DFT results

beta-Si3N4 (P63/m), started as P63/m by SevenNet-l3i5 (machine-learned potential) -> V/N 10.6 Å^3/atom [measured: volume = 10.39 Å³/atom (200 K, diffraction)]